r2SCAN meta-GGA gives cubic antiperovskite Mg3SbN a lowest formation energy of an A_B + B_A antisite defect pair of 6.62 eV.
the study of a defect (r²SCAN+rVV10, along one configuration coordinate) predicts that cobalt on the indium site in rhombohedral Cd1 In1 P1 S1 (R3m) has a FWHM of the defect emission band at 300 K of 0.24 eV and a Huang–Rhys parameter S of the defect center of 5.7.
r2SCAN meta-GGA gives trigonal Ca2 O3 Sr1 (P-3m1) a density of 4.02 g/cm³, a ΔE vs. competing phases of 25 meV per atom and a cohesive energy per atom of 5.53 eV/atom.
r²SCAN's bands and phonons, by Fröhlich's formula predicts that zinc-blende ZnSe (F-43m) has a Fröhlich α (electron or hole, whichever is larger) with r2SCAN phonons of 0.9.
r²SCAN+rVV10 predicts that monoclinic Cu6 La6 O17 (C2/m) has a particle elongation (Gibbs–Wulff construction) of 1.18, an equilibrium morphology flatness of 1.054, a percentage area of the main crystallographic form in the equilibrium habit of 28 %, an average surface energy of the equilibrium crystal shape of 1.13 J/m^2, a nanoparticle formation energy (size 5 nm) of -2.156 eV/atom and a sphericity Ψ of the equilibrium particle shape of 0.92.
HSE06 hybrid DFT gives Y3RuO7 (C2221) a calculated band gap of 2.33 eV.
r²SCAN+U gives monoclinic Cr1 O7 P2 (P2_1) a bulk modulus of 70 GPa.
r2SCAN meta-GGA gives Sr3AlHO4 (I4/mcm) a net magnetization of 0.00 μ_B/atom.
r²SCAN+rVV10 gives cubic Co1 Zn4 (P2_13) an atomic volume of 12.9 A^3/atom.
HSE06 hybrid DFT predicts that TlAlSiO4 (P21/c) has a calculated band gap of 4.77 eV.
r²SCAN+rVV10 gives tetragonal ordered Ge0.75Si0.25 (P-4m2) a heat of formation of 0.01 eV/atom.
r2SCAN meta-GGA gives hexagonal As1 Er1 Pd1 (P6_3/mmc) a heat of formation of -1.28 eV/atom.
r2SCAN meta-GGA predicts that orthorhombic Cd2 Cu1 Ga1 Se4 (Pmn2_1) has a calculated band gap of 0.60 eV.
a hybrid's calculation of manganese's light (HSE06 ΔSCF on r²SCAN+U's structure, scaled to measurement) predicts that cubic ordered ZnSe0.25S0.75 (P-43m) has a Mn²⁺ emission energy of 2.09 eV.
r2SCAN meta-GGA gives the nitrogen interstitial in hexagonal Ba4 Nb2 O9 (P6_3/m) (remark: with one O atom pushed out of its site) a binding energy of a single interstitial N atom of -2.93 eV and a volume change on inserting one N atom of 4.8 Å³.
HSE06 hybrid DFT gives LaGeBO5 stillwellite (P3_1) a calculated smallest direct gap of 6.10 eV and a calculated E_gap with SO coupling of 6.09 eV.